Calculated properties

With r2SCAN meta-GGA, we obtain for B4N2PAs (Cm) a ΔHf of -0.18 eV per atom.

Calculations on CaPb2Te3 (P-3m1) with DFT (PBEsol) (remark: without LO-TO splitting) yield an ω_max(Γ) of 181 1/cm.

Calculations on C6H10Cl4N4Pt (P-1) (at 2 GPa) with r²SCAN+rVV10 yield a cell volume per atom of 11.0 Å3/atom. When C6H10Cl4N4Pt (P-1) at ambient pressure is measured, the volume is 12.77 Å³/atom (293 K, diffraction).

Calculations on C₁₆H₁₁ClO (P1) (-1% biaxial strain in the (001) plane) with r²SCAN+D3(BJ)-ATM (remark: doubtful) yield an electron effective mass m* of 6.02 mₑ.

Calculations on Cs₂SCl₂Br₄ (I4/mmm) (on the lattice of Cs2SeCl2Br4) with r2SCAN meta-GGA yield a theoretical band gap of 1.85 eV.

Calculations on TaPd (P4/mmm) with LDA+SOC yield a near-Fermi-level density of states (DOS, window half-width ≈ 0.2 eV) of 0.767 states/eV per atom.

With HSE06 hybrid DFT, we obtain for Ag₂SnPbTe₄ (Fmm2) (on the lattice of Ag2SnGeTe4) (remark: doubtful) a theoretical band gap of 0.66 eV.

Calculations on carbon dioxide (P4₂/mnm) (at 2 GPa) with LAK yield an energy at which optical absorption first reaches 10 per micrometre of 8.639 eV, a reflectance (589 nm) of 4.936 %, a n(589 nm) of 1.571, an extinction coefficient at 589 nm of 0.000, a n(193 nm) of 1.784 and an extinction coefficient at 193 nm of 0.000. Measurements on CO2 (solid, Pa-3) at ambient pressure find a refractive index of 1.41 (at 589 nm).

With r2SCAN meta-GGA, we obtain for ScYSe₃ (P2₁/m) a lowest optical phonon frequency at Γ (imaginary shown as negative) of 46.26 1/cm, a relative permittivity εr (electronic contribution, averaged over directions) of 6.921 and a long-wavelength index of refraction (isotropic average) of 2.631.

Calculations on SrCaPd2O6 (Amm2) (-1.6% uniaxial strain along [010]) with r2SCAN meta-GGA yield a harmonic average of the effective mass of holes over crystal directions of 2.151 mₑ, an E_strain of 2.841 meV/atom and a uniaxial tensile stress (negative in compression) of -4.563 GPa.

With HSE06 hybrid DFT, we obtain for niobium gallium carbide MAX phase a cell volume per atom of 14.3 Å3/atom.

Calculations on Ca₂In (Cmcm) with MACE-MPA-0 (machine-learned potential) (remark: doubtful: it relaxed to a cell whose proportions differ from the given one's by over 8%) yield a cell volume per atom of 32.4 Å3/atom. In the lab, Ca2In (Pnma) shows a volume of 32.53 Å³/atom (diffraction).

With DFT (PBEsol), we obtain for Cs₂VCl₅Br (I4mm) a spin polarization around the Fermi energy of 100 % and a max. atomic spin moment ms of 0.995 Bohr magnetons.

With HSE06+D3, we obtain for WMo₂Se₆ (P6̄m2) (+3% biaxial strain in the (0001) plane, other dimensions held) an electron effective mass m* of 0.56 mₑ.

With SevenNet-0 (machine-learned potential), we obtain for Ta3Cr7FeAl (P3m1) a lowest optical phonon frequency at Γ (imaginary shown as negative) of 68.29 1/cm.

With r2SCAN meta-GGA, we obtain for Ta2WSiC4 (P3m1) a ρ of 10.02 g/cm3, a mean NN distance of 1.979 Å, an a of 3.254 Å, a lattice parameter c of 11.24 Å and an average nearest-neighbor distance at the 4-coordinate W site of 2.064 Å.